Ag32Po(SO4)8Te7 [R3, #146]
functional: r2SCANh
volume: 16.7 Å³ per atom

Ba2SnB6O12 [R-3, #148]
functional: DFT-r2SCAN
volume: 13.2 Å³ per atom

NaSr3BiSe2 [C2, #5]
functional: DFT-r2SCAN
volume: 32.0 Å³ per atom

CuIn11W12O48 [Fmmm]
functional: r2SCAN+U
volume: 12.1 Å³ per atom

SrY3Zn2Si2Sb2 [R-3m, #166]
functional: DFT-r2SCAN
volume: 24.8 Å³ per atom

crichtonite-type BaMn3Ti18O38
functional: r2SCAN+U
volume: 11.0 Å³ per atom
observed: volume = 10.95 Å³/atom (diffraction)

Tm2Fe2Br [P63/mmc]
functional: DFT-r2SCAN
volume: 20.8 Å³ per atom

BaPd2Zn9 [I41/amd, #141]
functional: DFT-r2SCAN
volume: 16.8 Å³ per atom

KMo2O4 [P-1, #2]
functional: DFT-r2SCAN
volume: 13.8 Å³ per atom

indium(II) selenide [P-3m1, #164]
functional: DFT-r2SCAN
volume: 30.9 Å³ per atom

Al3AsSe6 [P31m, #157]
functional: r2SCAN+rVV10
volume: 26.0 Å³ per atom

Bi3SbS6 [Pm]
functional: DFT-r2SCAN
volume: 26.5 Å³ per atom